Task: estimate the PET-OMat-S (machine-learned potential) result for half-Heusler HfCoBi.
Answer: lowest optical phonon at the zone centre (negative if imaginary) 143.7 cm⁻¹

Task: estimate the DFT-PBE result for Sb2S2Te (space group I4/mmm, #139) (under an applied pressure of 8 GPa) (remark: doubtful).
Answer: density of states within about 0.2 eV of the Fermi level 0.103 states/eV per atom

Task: estimate the PET-OMAD-S (machine-learned potential) result for hexagonal close-packed ruthenium (+2.25% biaxial strain parallel to (10-10), zero out-of-plane strain).
Answer: energy relative to the unstrained cell 31.41 meV/atom and mean in-plane stress, positive in tension 16.02 GPa

Q: What does PBE+D3(BJ) give for WSeTe (space group P-6m2, #187)?
A: The bulk modulus is 54 GPa.

Task: estimate the r2SCAN+D3(BJ) result for ordered Ta0.5Nb0.5WS4 (space group P1, #1) (under biaxial strain of -3% in the (100) plane).
Answer: longest distance from Ta to its first shell of neighbours 2.438 Å and strain normal to the (100) plane 0.741 %

Task: estimate the SCAN result for ordered Sc0.25In0.75N (space group Pm-3m, #221) (under biaxial strain of -4.5% in the (001) plane).
Answer: energy relative to the unstrained cell 64.36 meV/atom and mean in-plane stress, positive in tension -20.27 GPa

Q: What does DFT (LDA) give for Fe2S3 (space group R-3c) (remark: doubtful)?
A: The density of states within about 0.2 eV of the Fermi level is 0.443 states/eV per atom.

Experimentally, Pb2MoO5 (C2/m) has a formation enthalpy of -1274 kJ/mol (298.15 K, solution calorimetry).
Task: estimate the DFT-PBE result for lanarkite-type dilead molybdate.
Answer: energy of formation -1.7 eV/atom

Q: What does HSE06@PBE give for a 2D sheet of ordered Sn0.25Ge0.75Se (in-plane ε_xx = ε_yy = +1.6%) (remark: doubtful)?
A: The electron affinity is 3.2 eV.

Q: What does MACE-MPA-0 (machine-learned potential) give for Lu2ScAlO6 (space group P4/mmm, #123)?
A: The volume is 11 Å³/atom.

Task: estimate the DFT (LDA) result for SrZrN2 (space group R-3m, #166) (under biaxial strain of -2.4% in the (0001) plane).
Answer: volume 13 Å³/atom

Q: What does HSEsol give for Li2SbNbO6 (space group R-3, #148)?
A: The calculated smallest direct gap is 4.629 eV.